DFT results

[PBEsol] TiS (titanium monosulfide) in P63/mmc: volume = 14.3 Å3/atom [observed: volume = 15.18 Å³/atom (diffraction)]
[PBEsol] Ag1 Al4 Ge2 Y1 in R-3m: volume = 19.5 Å3/atom